[PET-OMAD-S (machine-learned potential)] trigonal GaY2N3 [P3m1, No. 156]: elastic constant C44 = 46.96 GPa, Poisson's ratio (Hill average) = 0.381, longitudinal speed of sound in a polycrystal = 5.664 km/s, transverse speed of sound in a polycrystal = 2.481 km/s, elastic Debye temperature = 333.5 K
[HSE06@PBE] La2O3 [P6/mmm], started as P321: calculated smallest direct gap = 3.468 eV; vs experiment: La2O3 (C-form, Ia-3): optical gap 5.6 eV (film, onset of strong absorption, UV absorption edge)
[PBEsol] orthorhombic Ta3Ge4Si2 [C222, No. 21], uniaxial strain ∥ [001]: +2%: density of states within about 0.2 eV of the Fermi level = 0.410 states/eV per atom, uniaxial stress, positive in tension = 7.716 GPa
[PBEsol] monoclinic HfSnPt2S8 [C2/m, No. 12], cell parameters taken from TiSnPt2S8: calculated smallest direct gap = 0.794 eV
[PBE] A-type Gd2O3: elastic constant C44 = 68.52 GPa, largest spin moment on one atom = 6.772 μB
[PBEsol] B2 NiAl: volume = 11.7 Å³ per atom; vs experiment: volume 11.96 Å³/atom (diffraction)
[PBEsol] hexagonal NiCuAl6 [P-6m2, No. 187] (remark: doubtful: it includes the strain energy of another functional's geometry): formation energy = -0.09 eV per atom
[PBE] orthorhombic ZrNbTi2O8 [C222, No. 21], +1.6% (010) biaxial strain: longest distance from Zr to its first shell of neighbours = 2.117 Å, strain normal to the (010) plane = -2.198 %
[Stillinger-Weber (force field)] monoclinic Zn6S2Se3Te [Cm, No. 8]: shear modulus (Hill average) = 32.70 GPa, Young's modulus (Hill average) = 86.46 GPa
[PET-MAD-S 1.6 (machine-learned potential)] α-Ta2C [P-3m1, No. 164], -1% (0001) biaxial strain: lowest optical phonon at the zone centre (negative if imaginary) = 112.5 cm⁻¹
[Tersoff (force field)] trigonal ordered Si0.5Ge0.5 [P3m1, No. 156], +1% [1-100] uniaxial strain, lateral dimensions fixed: energy relative to the unstrained cell = 1.080 meV/atom, uniaxial stress, positive in tension = 1.639 GPa
[PET-OMat-S (machine-learned potential)] orthorhombic TiSiO4 [Pmma, No. 51], +1.5% (001) biaxial strain: volume = 21.0 Å³ per atom
[PBEsol] t-HfO2, +4.5% (001) biaxial strain: lattice constant a = 3.712 Å, lattice constant c = 5.059 Å, density = 10.03 g/cm³, mean distance to the nearest neighbour = 2.099 Å, shortest distance from O to its first shell of neighbours = 2.099 Å, longest distance from O to its first shell of neighbours = 2.685 Å; vs experiment: unstrained HfO2 (phase not stated): density 10.2 g/cm³
[HSE06@PBE] trigonal ordered GaSe0.75S0.25 [P3m1, No. 156], -1% (0001) biaxial strain: calculated band gap = 1.88 eV
[r²SCAN+rVV10] rhombohedral PbSiGe2 [R3m, No. 160]: density of states within about 0.2 eV of the Fermi level = 0.129 states/eV per atom
[PBE] cubic Cu2AuBi [F-43m, No. 216]: formation energy = 0.30 eV per atom
[r²SCAN] monoclinic Ti3VO8 [Cm, No. 8]: formation energy = -3.19 eV per atom
[PBE] CsCl-type VFe: magnetic moment = 0.40 μB per atom; vs experiment: saturation moment per atom 0.49 μB (CuZn type, 0 K, ordered state)
[PBE] SiO2 [P6222], -0.75% uniaxial strain along [0001]: mean transverse strain = 0.307 %
[r²SCAN] anti-CdCl2-type Cs2O, -1.2% (0001) biaxial strain: volume = 33.9 Å³ per atom; vs experiment: unstrained Cs2O (R-3m): volume 33.10 Å³/atom (diffraction)
[PET-OMAD-S (machine-learned potential)] rhombohedral Ag3CuCl4 [R-3m, No. 166]: formation energy = -0.37 eV per atom
[PBEsol] tetragonal NaGa4 [I4/mmm, No. 139], uniaxial strain ∥ [001]: +0.5%: lattice constant a = 4.207 Å, lattice constant c = 11.28 Å, density = 5.024 g/cm³, mean distance to the nearest neighbour = 2.693 Å, shortest distance from Ga to its first shell of neighbours = 2.494 Å, longest distance from Ga to its first shell of neighbours = 2.626 Å; vs experiment: unstrained NaGa4 (I4/mmm): a = 4.223, c = 11.19 Å (diffraction)
[PBE] rhombohedral HfV4C2N3 [R3m, No. 160], P = 8 GPa: density of states within about 0.2 eV of the Fermi level = 0.638 states/eV per atom
[rSCAN] monoclinic YScTa2O8 [P2, No. 3] (remark: doubtful): electron effective mass = 1.87 electron masses
[TPSS] wurtzite GaN [P63mc]: calculated band gap = 1.88 eV; vs experiment: band gap 3.39 eV (2H, direct)
[PET-MAD-S 1.6 (machine-learned potential)] tetragonal SiGe2C [P-4m2, No. 115]: volume = 16.3 Å³ per atom
[MACE-MPA-0 (machine-learned potential)] tetragonal Mg2Co3Pt3C2 [P-4m2, No. 115] (remark: without LO-TO splitting): highest zone-center phonon = 577 cm⁻¹
[PET-OMat-S (machine-learned potential)] trigonal MgCu3O4 [P3m1, No. 156]: shear modulus (Hill average) = 27.41 GPa, Young's modulus (Hill average) = 76.85 GPa, elastic constant C11 = 170.3 GPa, elastic constant C12 = 116.0 GPa, elastic constant C13 = 102.5 GPa, elastic constant C33 = 193.8 GPa
[PBEsol] tetragonal SrMgVO4 [I4mm, No. 107]: density of states within about 0.2 eV of the Fermi level = 0.335 states/eV per atom, spin polarisation near the Fermi level = 83.68 %, largest spin moment on one atom = 0.766 μB
[PBEsol] tetragonal ordered Cd0.5Zn0.5Te [P-4m2, No. 115], uniaxial strain ∥ [100]: -1%: lowest optical phonon at the zone centre (negative if imaginary) = 41.80 cm⁻¹
[r²SCAN] cubic SiTi [Fm-3m, No. 225], ε_biax = -1.5% in the (001) plane, all other strains zero: density of states at the Fermi level = 0.211 states/eV per atom, mean Fermi velocity = 3.442 10⁵ m/s, energy relative to the unstrained cell = 7.288 meV/atom, mean in-plane stress, positive in tension = -4.930 GPa
[HSE06@PBE] Ga3AlSb4 [P-4m2]: calculated band gap = 0.94 eV